{"formula": "Sr2CuWO6", "sg": "Fm-3m", "xc": "RPBE", "volume [Å³ per atom]": 13.2, "experimental value": "Sr2CuWO6 (I4/m): volume 12.40 Å³/atom (diffraction)"}